{"formula": "Dy4CrGa12", "sg": "Im-3m", "xc": "DFT (r2SCAN)", "interband ε2 (3 eV)": 19, "interband ε2 (5 eV)": 8.1}
{"formula": "CuCdPu2O8", "sg": "Cmmm", "xc": "r2SCAN+U", "mean Bader basin volume (Cu) [Å³]": 9.4, "mean Bader basin volume (Cd) [Å³]": 13.8, "mean Bader basin volume (Pu) [Å³]": 14.3, "mean Bader basin volume (O) [Å³]": 13.0}
{"formula": "intermetallic NiCuSn2", "sg": "P21/m, #11", "xc": "DFT (r2SCAN)", "plasma frequency [eV]": 6.04, "rms Fermi velocity [×10⁵ m/s]": 8.26, "resistivity times mean free path [×10⁻¹⁶ Ω m²]": 11.6, "lowest plasma frequency [eV]": 5.04, "highest plasma frequency [eV]": 6.56, "resistivity times mean free path along best axis [×10⁻¹⁶ Ω m²]": 10.1}
{"formula": "Ca3 Cl4 Eu1 F4", "sg": "P4mm, #99", "xc": "r2SCAN shifted to the HSE06 gap", "refractive index at 589 nm (across c)": 1.73, "refractive index at 589 nm (along c)": 1.69}
{"formula": "Pt3Ga2Bi", "sg": "Cmcm", "xc": "DFT (r2SCAN)", "electrons per atom (filled shells, Bi 6s)": 1.8, "band centre from the Fermi level (filled shells, Bi 6s) [eV]": -11.20, "electrons per atom (filled shells, Bi 6p)": 2.9, "band centre from the Fermi level (filled shells, Bi 6p) [eV]": -4.03}
{"formula": "calcium bismuth manganese oxide (CaBiMn2O6)", "sg": "Pmn21, #31", "xc": "r2SCAN+U", "electrons per atom (filled shells, O 2p)": 5.1, "band centre from the Fermi level (filled shells, O 2p) [eV]": -3.72}
{"formula": "Sr2CuIn8", "sg": "P4/mmm", "xc": "DFT (r2SCAN)", "permittivity at 633 nm (ε1)": -23, "permittivity at 633 nm (ε2)": 18}
{"formula": "Br5 I1 Mo1 Rb2", "sg": "I4mm, #107", "xc": "r2SCAN+U+rVV10", "net magnetic moment [μB per atom]": 0.0}
{"formula": "lithium oxide (Li2O2)", "sg": "Cmce, #64", "expt.": "Li2O2 (P63/mmc): optical gap = 3.0 eV (powder, 295 K, UV/Vis diffuse reflectance)", "xc": "hybrid DFT (HSE06)", "theoretical least direct gap [eV]": 5.82, "theoretical band gap with spin-orbit coupling [eV]": 5.28}
{"formula": "Na4 S5 Si2", "sg": "P-1, #2", "xc": "DFT (r2SCAN)", "hole mass (at 8° from b) [m_e]": 0.85, "hole mass (at 15° from the normal to the bc plane) [m_e]": 9.4, "hole mass (at 5° from the normal to the ab plane) [m_e]": 28}
{"formula": "intermetallic Sc3Bi", "sg": "I4/mmm, #139", "xc": "DFT (r2SCAN)", "electrons per atom (filled shells, Sc 3d)": 1.9, "band centre from the Fermi level (filled shells, Sc 3d) [eV]": -1.25, "electrons per atom (filled shells, Bi 6s)": 1.7, "band centre from the Fermi level (filled shells, Bi 6s) [eV]": -11.74, "electrons per atom (filled shells, Bi 6p)": 3.9, "band centre from the Fermi level (filled shells, Bi 6p) [eV]": -3.53}
{"formula": "B1 Br3", "sg": "P63/m, #176", "xc": "r2SCAN+rVV10", "quadrupole coupling size (Br) [MHz]": 346, "highest NQR line (Br) [MHz]": 180}